First-principles data

Task: estimate the PET-MAD-S 1.6+D3(BJ) (machine-learned potential) result for rhombohedral Cd3 Mg2 S3 Se2 (R3m) (+1.5% biaxial strain in the (0001) plane) (remark: without LO-TO splitting).
Answer: ω<sub>max</sub>(Γ) 370 cm-1

Q: What does DFT (r2SCAN) give for Sc6As2PS3 (C2/m) (remark: without LO-TO splitting)?
A: The ω<sub>max</sub>(Γ) is 338 cm-1.

Task: estimate the DFT-PBEsol result for trigonal As4 Au2 Ba3 Zn2 (P-3m1) (+3% uniaxial strain along [1-100]) (remark: without LO-TO splitting).
Answer: ω<sub>max</sub>(Γ) 198 cm-1

Q: What does DFT (r2SCAN) give for tetragonal ordered Ba<sub>0.8</sub>Ca<sub>0.2</sub>Te (I4/mmm) (+1.6% biaxial strain in the (110) plane) (remark: without LO-TO splitting)?
A: The ω<sub>max</sub>(Γ) is 155 cm-1.

Task: estimate the DFT-PBEsol result for hexagonal As1 Nb1 Ni1 (P-62m) (remark: without LO-TO splitting).
Answer: ω<sub>max</sub>(Γ) 294 cm-1

Task: estimate the DFT-PBEsol result for monoclinic Al1 O4 P1 (P2<sub>1</sub>) (-1.2% biaxial strain in the (001) plane) (remark: without LO-TO splitting).
Answer: ω<sub>max</sub>(Γ) 1241 cm-1

Experiment gives unstrained CaMoO4 (I41/a) a highest zone-centre phonon of 877 cm⁻¹ (Raman spectroscopy).
Task: estimate the DFT-PBEsol result for powellite (CaMoO<sub>4</sub>) (+1% uniaxial strain along [001]) (remark: without LO-TO splitting).
Answer: ω<sub>max</sub>(Γ) 878 cm-1

Task: estimate the DFT (r2SCAN) result for trigonal F6 In1 Na1 Sn1 (P312) (remark: without LO-TO splitting).
Answer: ω<sub>max</sub>(Γ) 544 cm-1

Q: What does DFT-PBEsol give for cubic In1 Ir1 Mg1 Zr1 (F-43m) (-3% uniaxial strain along [110]) (remark: without LO-TO splitting)?
A: The ω<sub>max</sub>(Γ) is 304 cm-1.

Task: estimate the DFT (r2SCAN) result for trigonal Hg2 Mg4 Se1 Te5 (P3m1) (+0.8% uniaxial strain along [11-20]) (remark: without LO-TO splitting).
Answer: ω<sub>max</sub>(Γ) 299 cm-1

Q: What does optB88-vdW give for BaBiSe3 (Imma) (remark: without LO-TO splitting)?
A: The ω<sub>max</sub>(Γ) is 175 cm-1.

Q: What does DFT-PBEsol give for monoclinic Be2 Cd3 S4 Se1 (Cm) (remark: without LO-TO splitting)?
A: The ω<sub>max</sub>(Γ) is 545 cm-1.

Task: estimate the PET-OMAD-S+D3(BJ) (machine-learned potential) result for orthorhombic Cl3 Cs2 Tl1 (Immm) (-1.5% biaxial strain in the (001) plane) (remark: without LO-TO splitting).
Answer: ω<sub>max</sub>(Γ) 152 cm-1

Q: What does DFT (r2SCAN) give for monoclinic B1 Ba1 Na1 O3 (C2/m) (remark: without LO-TO splitting)?
A: The ω<sub>max</sub>(Γ) is 1230 cm-1.

Q: What does DFT (r2SCAN) give for orthorhombic Br4 Cs3 Fr1 (Cmmm) (-0.75% biaxial strain in the (010) plane) (remark: without LO-TO splitting)?
A: The ω<sub>max</sub>(Γ) is 86 cm-1.

Q: What does hybrid DFT (HSE06) give for trigonal Ba1 La1 Si2 Zn2 (P-3m1) (remark: without LO-TO splitting)?
A: The ω<sub>max</sub>(Γ) is 301 cm-1.

Q: What does SevenNet-0 (machine-learned potential) give for YSi2 (P6/mmm) (+3.6% shear strain between [0001] and [1-100]) (remark: without LO-TO splitting)?
A: The ω<sub>max</sub>(Γ) is 318 cm-1.

Task: estimate the DFT (r2SCAN) result for trigonal Ca1 O6 Pd2 Ra1 (P3m1) (remark: without LO-TO splitting).
Answer: ω<sub>max</sub>(Γ) 633 cm-1

Q: What does DFT-PBEsol give for MgZn2In2Se6 (P1) (+2% biaxial strain in the (100) plane, other dimensions held) (remark: without LO-TO splitting)?
A: The ω<sub>max</sub>(Γ) is 298 cm-1.

Q: What does DFT-PBEsol give for La3Bi6SbAs2 (C2/m) (+0.5% biaxial strain in the (010) plane) (remark: without LO-TO splitting)?
A: The ω<sub>max</sub>(Γ) is 139 cm-1.

Q: What does DFT (r2SCAN) give for tetragonal Co1 Si1 Ti1 (P4/nmm) (at 15 GPa) (remark: without LO-TO splitting)?
A: The ω<sub>max</sub>(Γ) is 477 cm-1.

Q: What does MACE-MPA-0 (machine-learned potential) give for tetragonal Lu1 S1 Sb1 (I4/mmm) (remark: without LO-TO splitting)?
A: The ω<sub>max</sub>(Γ) is 255 cm-1.

Task: estimate the DFT (r2SCAN) result for rhombohedral Ca1 Se2 Sn1 (R-3m) (remark: without LO-TO splitting).
Answer: ω<sub>max</sub>(Γ) 205 cm-1

Experiment gives BaMoO4 (I41/a) a highest zone-centre phonon of 892 cm⁻¹ (spontaneous Raman).
Task: estimate the DFT (r2SCAN) result for BaMoO4 (Cmcm) (remark: without LO-TO splitting).
Answer: ω<sub>max</sub>(Γ) 911 cm-1